Simulation summary

Within LDA, the (001) surface of VSi2 in Fddd (10.4 Å film) is found to have a density of states within about 0.2 eV of the Fermi level of 0.781 states/eV per atom.

Within PBE, the (11-20) surface of Ga2AlAsSb2 in P3m1 (6.4 Å film) is found to have an electron affinity of 4.53 eV.

A two-dimensional crystal of HfPtS6Zr was studied in PW91, where its ionization energy equals 6.28 eV.

Experimentally, GaO4P (P3121) has a formation enthalpy of -1413 kJ/mol (trigonal). Within r²SCAN, alpha-GaO4P is found to have a formation energy of -2.35 eV/atom.

Cu2S2Sr(1 0 1) surface in I4/mmm (10.7 Å slab) was studied in PBEsol, where its electron affinity equals 3.80 eV.

Within PBEsol, N5Sc4Y(1 0 0) surface in C2/m (4.6 Å slab) is found to have a mean distance to the nearest neighbour of 2.017 Å, a distance between the film's outermost nuclei of 3.223 Å and a shortest distance between two atoms of 1.977 Å.

In the lab, bulk Al2O3 (R-3c) shows a band gap of 8.8 eV. Within PBEsol, alpha-Al2O3(0001) surface (10.8 Å slab) is found to have a theoretical band gap of 4.85 eV.

Within PBEsol, C6GePb2Si3 in P31m is found to have a bulk modulus of 166 GPa.

A gallium-on-aluminum substitution (Ga_Al) in AlPt6Zn in P4/mmm (on 1 of 4 sublattice sites) was studied in PBEsol, where its lattice constant a equals 3.880 Å, its lattice constant c equals 7.735 Å, its mean distance from the doped site to its 12 nearest neighbours equals 2.743 Å and its change in volume per atom equals 0.195 %.

CoNiSi4 in P4/mmm was studied in LDA, where its density of states within about 0.2 eV of the Fermi level equals 0.180 states/eV per atom.

Within LDA, AlCu2InO4(10-10) surface in P-3m1 (8.0 Å slab) is found to have an ionization energy of 5.28 eV.

Within LDA, the (100) surface of GaAlP2 in P-4m2 (9.6 Å film) is found to have a surface energy of 1.05 J/m2.